Calculated properties

In experiments on YSF (P63/mmc), the volume is 19.88 Å³/atom (diffraction). Within GGA-PBEsol, yttrium fluorosulfide (YSF) (#186) is found to have a volume of 18.8 Å^3/atom.
Cs4IF3 (#221) was studied in evGW0@PBEsol, where its calculated VBM–CBM gap equals 6.86 eV.
Within PET-OMat-S (machine-learned potential), InAlPAs (#26) is found to have a formation energy of -0.37 eV per atom.
Within r²SCAN+rVV10+SOC, NaCuInGaTe4 (#82) is found to have a formation energy of -0.47 eV per atom.
Within r²SCAN, Ru2MnGa (#225) (using the Co2MnGa cell parameters) is found to have a DOS within ~0.2 eV of EF of 0.258 states/eV per atom, an average Fermi velocity of 4.277 10⁵ m/s, a near-EF spin polarization of 65.19 % and a max. atomic spin moment ms of 2.514 Bohr magnetons.
Within r²SCAN, PtMn (P4/mmm) (-1.6% uniaxial strain along [001]) is found to have a total magnetic moment per atom of 0.00 μB/atom.
In2GaAl2P5 (#119) was studied in HSE06, where its calculated direct band gap equals 2.263 eV.
TiMo2N (#129) was studied in LDA, where its volume equals 12.3 Å^3/atom.
In the lab, unstrained CdSe (sphalerite, F-43m) shows a band gap of 1.7 eV (300 K, direct). Within HSE06, zinc-blende cadmium selenide (-3% (110) biaxial strain, out-of-plane dimension fixed) is found to have a calculated VBM–CBM gap of 1.56 eV.
Within LDA, Ta3ZrVN5 (#156) (using the Ta3NbVN5 cell parameters) is found to have a DOS within ~0.2 eV of EF of 0.230 states/eV per atom.
Sn6AsP5 (#8) was studied in r²SCAN+rVV10, where its mass density equals 5.027 g/cm^3, its average nearest-neighbor distance equals 2.557 Å, its a-axis length equals 16.16 Å, its b-axis length equals 3.957 Å, its cell length c equals 9.824 Å and its β (conventional cell) equals 97.92 deg.
zirconium carbosulfide MAX phase (biaxially strained by -1.5% in the (10-10) plane) was studied in GGA-PBEsol, where its DOS within ~0.2 eV of EF equals 0.199 states/eV per atom, its energy relative to the unstrained structure equals 8.057 meV/atom and its mean in-plane normal stress in the tension-positive convention equals -5.779 GPa.
Within r²SCAN, Rh3Ga2Al (#123) (using the Co3Ga2Al cell parameters) is found to have a DOS within ~0.2 eV of EF of 0.241 states/eV per atom.
ZrTi2Pd (P4/mmm) was studied in GGA-PBEsol, where its (ρλ)_avg over directions equals 11.48 10⁻¹⁶ Ω m², its (ρλ)_ab equals 9.684 10⁻¹⁶ Ω m², its ρλ figure of merit for c-axis transport equals 18.28 10⁻¹⁶ Ω m², its Poisson's ratio from the Hill-averaged bulk and shear moduli equals 0.308, its aggregate compressional wave velocity VP equals 5.385 km s⁻¹ and its transverse elastic wave velocity in the polycrystal equals 2.837 km s⁻¹.
Experimentally, BeSe (adamantine, F-43m) has a band gap of 4.3 eV (300 K). Within r²SCAN+D3(BJ), beryllium selenide (BeSe) (#164) is found to have a calculated VBM–CBM gap of 3.43 eV.
SnBeSe2 (#186) was studied in rVV10, where its volume equals 24.3 Å^3/atom.
Within RPA@r²SCAN, MgLa2TiO6 (#148) is found to have a formation energy of -3.51 eV per atom.
Ba4SeS2Te (Pmmm) was studied in GGA-PBEsol (remark: doubtful), where its me* equals 0.38 m_e.
Hg4Se3S (#215) was studied in r²SCAN, where its volume equals 28.8 Å^3/atom.
Within r²SCAN, MgMn2P2 (#164) is found to have a total magnetic moment per atom of 1.11 μB/atom.
In the lab, AgGaSe2 (I-42d) shows a band gap of 1.8 eV (powder, optical band gap). chalcopyrite silver gallium selenide (#122) was studied in LAK, where its calculated direct band gap equals 1.091 eV.
BaReN3 (#63) was studied in r²SCAN, where its volume equals 16.3 Å^3/atom.
Within vdW-DF3-opt1, GaBiS3 (#11) (remark: doubtful: it relaxed to a cell whose proportions differ from the given one's by over 8%) is found to have a volume of 23.4 Å^3/atom.
In4P3As (#38) was studied in GGA-PBEsol, where its volume equals 26.1 Å^3/atom.